Computed values

At the B2GP-PLYP-D3(BJ)//ωB97X-D3(BJ) level, F⁻ formation from CF₃CF=CHF by gas-phase DEA with CF₃CFCH as the neutral co-product (parent molecule: (Z)-1,2,3,3,3-pentafluoropropene) (remark: not checked against measurements) shows a thermochemical reaction threshold ΔE(0 K) of 1.82 eV.
At the transition-state theory on r2SCAN+rVV10 level, the reaction Si-C + H2 → Si-H + H-C of one molecule with one Si-C bond in hydrogenated amorphous silicon carbide (SiC:H) with 42% H (modelled as Si40C44H60) (at one 1.88 Å bond picked as typical, with the attacked Si bonded to 4 C, and the leaving C to 2 H and 2 Si at angles of 107°, 108° and 111° to the bond) (remark: not checked against measurements; the glass is a bond-switching model; other bonds change too; no tunnelling or back reaction) shows a pre-exponential factor including the ZPE term at 25 °C (log10 of the value in s⁻¹) of 9.6, a log₁₀ of the elementary-step rate constant in s⁻¹ once the molecule has reached the bond, at 400 °C of -11.6, a log10 per-bond rate (s⁻¹, equilibrated with 1 bar of gas, 400 °C) of -14.4, a pre-exponential factor including the ZPE term at 400 °C (log10 of the value in s⁻¹) of 9.6, a log₁₀ of the elementary-step rate constant in s⁻¹ once the molecule has reached the bond, at 900 °C of -2.8 and a log10 per-bond rate (s⁻¹, equilibrated with 1 bar of gas, 900 °C) of -5.5.
According to scalar-relativistic r2SCAN, a pair of neutral Li and Bi atoms in vacuum (positive sign corresponds to δ+ on Bi, lowest electronic state obtained) has a dipole moment at R = 0.9 Å of -1.67 D, a dipole moment at R = 1 Å of -1.49 D, a dipole moment at R = 1.1 Å of -1.40 D, a dipole moment at R = 1.2 Å of -1.37 D, a dipole moment at R = 1.3 Å of -1.42 D and a dipole moment at R = 1.4 Å of -1.53 D.
According to transition-state theory on rev-vdW-DF2//r2SCAN+rVV10, the reaction RuO4 → RuO3* + O* at a full inhibitor layer of acetylacetone (enol) (bound by Hacac → C5H7O2* + ½ H2; 2.7 per nm²) on bare Cu(111) (1.48 nm² cell, gas at 10 Pa) (remark: not checked against measurements; the inhibitors move aside, over an unknown barrier; with estimated vibrations) has an Arrhenius parameter E_a for the rate constant from the adsorbed state at 250 °C of 0.73 eV, a log10 of the first-order rate constant for reaction of the adsorbed species, in s⁻¹, at 250 °C of 6.1, a lg(k_rev/s⁻¹), T = 250 °C of 11.4 and a log10 of the gross forward rate per site in s⁻¹ at 250 °C, not corrected for the reverse reaction of 4.2.
At the ωB97X-D3(BJ) level, the SiH₃Cl + SiH₄ → Si₂H₆ + HCl silylation transition state in the gas phase (along the singlet reaction coordinate) shows an imaginary frequency magnitude of 986 cm^-1, a length of the additional Si-H bond between the two reactants of 1.70 angstrom, a Mayer bond order for the additional inter-reactant Si-H bond of 0.30 and a sum of Hirshfeld atomic charges Σq over the fragment from reactant 1 of -0.19 e.
At the ωB97M-V//ωB97X-D3(BJ) level, the gas-phase dissociative ionization e⁻ + SnH3(NiPr2) → SnH3 + NiPr2⁺ (rearranged) + 2 e⁻ (remark: not checked against measurements) shows a thermochemical reaction threshold ΔE(0 K) of 7.59 eV.
According to r2SCAN-D4//ωB97X-D3(BJ), the gas-phase ion-pair formation e⁻ + 2-C5F8 → CF3CCCF2CF2⁺ + F⁻ + e⁻ (parent molecule: octafluoro-2-pentyne) (remark: not checked against measurements) has a thermochemical reaction threshold ΔE(0 K) of 10.80 eV.
According to r2SCAN+rVV10, the reaction Hf-O + H2 → Hf-H + H-O of one molecule with one Hf-O bond in a-HfO₂ (one bond chosen as representative, 2.2 Å long, coordination 8 O at the attacked Hf and 3 Hf at the leaving O, angles to the bond at that O 103° and 144°) (remark: not checked against measurements; a learned potential made the glass; the search is unsure in glasses with a metal) has an energy of the pre-reaction complex relative to the gas-phase molecule and the bare glass of 0.36 eV.
According to r2SCAN meta-GGA, 3C-SiC (F-43m) with Te on 1.56% of the Si sites (7.6×10²⁰ cm⁻³) (periodic array of neutral dopants, at the undoped r2SCAN lattice, no spin-orbit coupling) (remark: not checked against measurements) has a free electrons per dopant of 2.
According to HSE06 hybrid DFT, the Na interstitial (Naᵢ) in zinc-blende indium phosphide (F4̄3m) (μ_i = μ_i(pure element) for every species) (remark: a lower state may be missing; not checked against measurements) has a formation energy ΔE_f with the Fermi level at the center of the bandgap of 0.13 eV, a most stable charge state with the Fermi level at midgap of 1 e and an E_form at the VBM (q = +1) of -0.58 eV.
At the PBE0-D3(BJ)//ωB97X-D3(BJ) level, gaseous ReCl4⁺ (triplet, cation of: rhenium tetrachloride) (remark: the singlet is spin-contaminated, so the true gap is probably about twice this) shows a singlet–triplet splitting ΔE_ST (singlet minus triplet, no ZPE) of 0.28 eV.
According to ωB97X-D3(BJ), the gas-phase reaction Ru(C2H5)Cp(CO) + Si(OH)(OSiH3)3 → RuH(OSi(OSiH3)3)(C2H5)Cp(CO) (second reactant: a molecular model of a lone silanol; surface modeled: silica) has an entropy change from separated reactants to the transition state on the singlet potential energy surface at 298 K and 1 bar of -218.5 J/(mol K) and a zero-point energy correction to the activation enthalpy from separated reactants (singlet pathway) of -1.5 kJ mol⁻¹.
According to harmonic transition-state theory on optB88-vdW//rev-vdW-DF2, the reaction cyclo[CH(SiCl)CHCHCHCH]* → cyclo[CH(Si)CHCHCHCH]* + Cl* on Si-terminated hexagonal MoSi2(10-11) (remark: the same calculation in rev-vdW-DF2 missed its lab check on barriers) has a log10 of the forward rate constant in s⁻¹ at 200 °C of 9.1, a log10 of the forward rate constant in s⁻¹ at 300 °C of 9.7, a log10 of the forward rate constant in s⁻¹ at 400 °C of 10.1 and a log10(k_rev/s⁻¹) at 300 °C, per site at unit coverages of 6.6.
According to PBE0-D3(BJ), the gas-phase reaction Ti(OtBu)4 + H2O → Ti(OH)(OtBu)3 + tBuOH has a size of the imaginary frequency along the reaction coordinate at the transition state of 649 cm^-1, an O-H distance of the breaking bond at the TS of 1.294 angstrom, a Ti-O distance of the breaking bond at the TS of 2.061 angstrom, an O-H distance of the forming bond at the TS of 1.120 angstrom and a Ti-O distance of the forming bond at the TS of 2.115 angstrom.
Experimentally, W (Im-3m) at ambient pressure has a = 3.165 Å (powder, X-ray diffraction standard value). According to RPBE, W (tungsten) (Im3̄m) (hydrostatic pressure fixed at 8 GPa) has a cell length a of 3.168 angstrom.
At the B3LYP-D4/C-PCM level, Si(NH₂)(OH)₂–NHSiH₃ in an aqueous environment (pre-attack state, target bond denoted by the dash) shows a Si(central)–N(leaving) bond length of 1.712 angstrom.
At the HSE06 hybrid DFT level, the Mo interstitial (Moᵢ) in cubic gallium phosphide (remark: a lower state may be missing; less sure for a partly filled d or f shell; this method missed its lab check) shows a (2+/+) level relative to the valence band maximum of 0.45 eV, a (2+/+) level's depth below the conduction band minimum of 1.81 eV, a (+/0) level relative to the valence band maximum of 1.01 eV and a (+/0) level's depth below the conduction band minimum of 1.25 eV.
At the r2SCAN+rVV10 level, orthorhombic Pca2_1 ZrO₂ with La and Si on 6.25% and 3.12% of the cation sites and compensating V_O on 1.56% of the O sites (zero stress, single Zr₂₉La₂SiO₆₃ SQS, single domain, axis 1 ∥ long axis, axis 3 ∥ P (fluorite reference)) (remark: not checked against measurements) shows an elastic constant C11 of 320 GPa, an elastic constant C22 of 353 GPa, an elastic constant C33 of 359 GPa, an elastic constant C23 of 122 GPa, an elastic constant C13 of 112 GPa and an elastic constant C12 of 124 GPa.
At the DFT-LDA level, the polar Pca2₁ phase of Hf₀.₅Zr₀.₅O₂ with 6.25 cat.% Sc and compensating vacancies on 1.56% of O sites (Hf₁₅Zr₁₅Sc₂O₆₃ SQS (one configuration), (111) film strained biaxially by -3%, collective polarization reversal, o-t-o path) (remark: not checked against measurements) shows a reaction energy of polarization switching, E_final − E_initial, without dopant rearrangement of 1.6 meV per formula unit and a spontaneous polarization P_s (half the switched charge along c) of 56.1 μC/cm².
According to HSE06 hybrid DFT, interstitial fluorine in amorphous indium gallium zinc oxide (In:Ga:Zn = 1:2:1) (mean over 3 sites with 1 In + 1 Ga + 1 Zn around the defect's anion, Fermi level at the conduction band minimum, against ½F2) (remark: a learned potential made the glass; not checked against measurements) has an energy required to form the defect in charge state -1 of -2.97 eV.
At the G₀W₀@r2SCAN + r2SCAN relaxation energies level, Ru substituting for Ge (Ru_Ge) in zinc-blende GeSi (remark: less sure for a partly filled d or f shell; not converged with the cell's size; not checked against measurements) shows a (0/−) level relative to the valence band maximum of 1.03 eV.
At the rev-vdW-DF2//r2SCAN+rVV10 level, the reaction Ru(chd)(CO)3 → C9H7O3Ru* + H* (by C-H scission; Ru(chd)(CO)3 = tricarbonyl(1,3-cyclohexadiene)ruthenium) at a full inhibitor layer of butanal (bound by butanal → C4H7O* + ½ H2; 3.8 per nm²), less one molecule per cell, on clean Ru(0001) (supercell area of 1.57 nm²) (remark: not checked against measurements; an unconfirmed saddle; the inhibitors move aside, over an unknown barrier) shows an apparent barrier (transition state vs. separated reactants) of 0.09 eV, an E_a from the adsorbed state of 0.59 eV and a ΔE‡ shift of the TS level by the inhibitor (inhibited − uninhibited, best site on each) of 2.50 eV.
According to HSE06 (partly with r2SCAN force constants) + T-matrix and Boltzmann transport, As substituting for Al (As_Al) in alpha-alumina (charge state +2, free-carrier scattering neglected, defect concentration 1 × 10²⁰ cm⁻³, directionally averaged) (remark: the same calculation in r2SCAN missed its lab check on dopants that give free carriers; the defect's scattering is probably a little low) has a lattice thermal conductivity reduction at room temperature of 17 % and a Δ(1/κ) at room temperature of 5.3 m K/kW.
According to HSE06 hybrid DFT, a Zn atom (bonded to 4 O at 1.86 to 2.05 Å; 6.5 Å into the amorphous InGaZnO4 from the interface) in a stack of model 2 of an amorphous SiO₂ film on amorphous InGaZnO₄ (remark: one small model of the interface) has a ground-state intrinsic atomic orbital (IAO) charge on the zinc atom of 1.53 e.